hafnium zirconium titanium nitride (Hf2ZrTi3N6) (space group Cm) was studied in rev-vdW-DF2, where its DOS within ~0.4 eV of EF equals 0.374 states/eV per atom.

Within GGA-PBEsol, Re2RuB2 (space group P4/mbm) is found to have a DOS within ~0.2 eV of EF of 0.622 states/eV per atom.

wurtzite Si0.5Ge0.5 ((11-20) in-plane biaxial strain of +2.4%) was studied in GGA-PBEsol (remark: without LO-TO splitting), where its top zone-centre optical mode equals 397 1/cm. Measurements on Si0.5Ge0.5 (diamond-type random alloy, Fd-3m) find a highest zone-centre phonon of 490 cm⁻¹ (film, 300 K, Raman scattering).

Within PET-MAD-S 1.6 (machine-learned potential), WTa2CN2 (space group Pm) ((010) in-plane biaxial strain of +1.2%) is found to have a strain energy Es of 6.037 meV atom⁻¹ and an average in-plane stress (σxx + σyy)/2 (tensile > 0) of 7.273 GPa.

Within PBE0, lutetium aluminum oxide (LuAlO3) (space group R-3c) (at the lattice parameters of ScAlO3) is found to have a calculated band gap of 8.08 eV.

A free-standing 2D crystal of Sc2SeTe2 (in-plane uniaxial ε = -1.2%, ⊥ shortest lattice translation) was studied in GGA-PBE, where its hole effective mass mh* harmonically averaged over directions equals 0.185 m_e, its strain energy Es equals 1.077 meV atom⁻¹ and its 2D uniaxial stress σ (positive in tension) equals -0.831 N/m.

Within LDA, AgAl (space group P-6m2) (-1.6% biaxial strain in the (0001) plane) is found to have an ε⊥ (normal to the (0001) plane) of 1.536 %.

Within PET-OMat-S (machine-learned potential), MgS (space group F-43m) is found to have a G_VRH of 19.60 GPa, an E_Hill of 52.58 GPa, an elastic constant C11 of 70.28 GPa, an elastic constant C12 of 47.80 GPa, an elastic constant C44 of 28.43 GPa and a ν_VRH of 0.342.

A free-standing 2D crystal of C (in-plane εxx = εyy = -2.4%) was studied in LCBOP (force field), where its frequency of the lowest Γ-point optical mode (negative values denote imaginary frequencies) equals 794.5 1/cm.

ordered CuIn0.5Ga0.5O2 (space group P-3m1) was studied in GGA-PBE, where its elastic constant C33 equals 368.4 GPa and its elastic constant C44 equals 23.16 GPa.

Within r²SCAN, Pd4Au3Ag2In3 (space group P-3m1) is found to have a DOS within ~0.4 eV of EF of 0.321 states/eV per atom.

hafnium tungsten carbide (HfW3C4) (space group P-43m) was studied in GGA-PBE, where its DOS within ~0.2 eV of EF equals 0.502 states/eV per atom.

c-BP ((001) in-plane biaxial strain of +1.5%) was studied in GGA-PBEsol, where its frequency of the lowest Γ-point optical mode (negative values denote imaginary frequencies) equals 790.4 1/cm.

LiBS2 (space group P3m1) was studied in LDA, where its Debye characteristic temperature from elastic data equals 422.2 K.

Within GGA-PBE, silver copper oxide (AgCuO4) (space group Imma) (+1% axial strain in the [010] direction) is found to have a DOS within ~0.4 eV of EF of 0.713 states/eV per atom, an electron spin polarization in an energy window around EF of -2.78 %, a largest local magnetic moment (spin contribution) of 0.052 Bohr magnetons, a strain energy Es of 0.410 meV atom⁻¹ and an axial stress under uniaxial loading (tensile positive) of 1.085 GPa.

Within r²SCAN, a sheet of TiSTe (on the lattice of HfSTe) (remark: doubtful) is found to have an E_vac − E_VBM of 5.19 eV.

Within PET-OMat-S (machine-learned potential), tantalum niobium nitride (Ta5NbN6) (space group Imm2) ((001) in-plane biaxial strain of -0.8%) is found to have a volume of 11.5 Å3/atom.

Within GFN1-xTB (tight binding), 14H-SiC (space group P3m1) (under 7.5 GPa pressure) is found to have a volume of 10.9 Å3/atom. Experimentally, SiC (P3m1) at ambient pressure has a volume of 10.35 Å³/atom (diffraction).

Within PET-OMAD-S+D3(BJ) (machine-learned potential), Cu4OS (space group P-43m) (-2% axial strain in the [111] direction) is found to have a volume of 15.1 Å3/atom.

ordered RuGe0.5Si0.5 (space group P2_1) (uniaxial [010] strain of +1.5%, laterally clamped) was studied in r²SCAN, where its strain energy Es equals 2.659 meV atom⁻¹ and its axial stress under uniaxial loading (tensile positive) equals 4.038 GPa.

Within PBE+U, CsNiAsO4 (space group Pna21) is found to have a formation enthalpy of -1.75 eV atom⁻¹.

Within LDA, MoTi2GeSi5 (space group Cm) (remark: doubtful: it includes the strain energy of another functional's geometry) is found to have a formation enthalpy of -0.47 eV atom⁻¹.

hafnium molybdenum niobium nitride (Hf3MoNb2N6) (space group P-3m1) was studied in TPSS, where its DOS within ~0.4 eV of EF equals 0.383 states/eV per atom.

Within r²SCANh, magnesium hafnium oxide (MgHfO3) (space group P4mm) is found to have a calculated band gap of 3.35 eV.

Within RPBE+D3+SOC, Li2Ag4ZnPb (space group R-3m) (-1.2% biaxial strain in the (0001) plane) is found to have a DOS within ~0.2 eV of EF of 0.278 states/eV per atom.

Within GGA-PBEsol, yttrium indium nitride (Y3InN4) (space group Cmmm) is found to have a K0 of 169 GPa.

WC-type NbN was studied in r²SCAN, where its elastic constant C33 equals 808.6 GPa and its elastic constant C44 equals 226.7 GPa.

Within GGA-PBEsol, copper scandium aluminum oxide (Cu2ScAlO4) (space group C2/m) (+1% axial strain in the [010] direction) is found to have a volume of 11.4 Å3/atom.

intermetallic Ni7Al2Pb2 (space group P-6m2) (at the lattice parameters of Ni7Al2Ge2) was studied in GGA-PBEsol, where its DOS within ~0.4 eV of EF equals 0.496 states/eV per atom.

δ1-MoN ((0001) in-plane biaxial strain of -3%) was studied in PET-OMat-S (machine-learned potential), where its frequency of the lowest Γ-point optical mode (negative values denote imaginary frequencies) equals 368.0 1/cm.

Within GFN1-xTB (tight binding), ordered Ge0.75Sn0.25 (space group C2/m) is found to have a frequency of the lowest Γ-point optical mode (negative values denote imaginary frequencies) of 45.84 1/cm.

Within r²SCAN, low cristobalite (SiO2) (remark: doubtful: it includes the strain energy of another functional's geometry) is found to have a ΔE relative to Fddd of -7.08 meV atom⁻¹.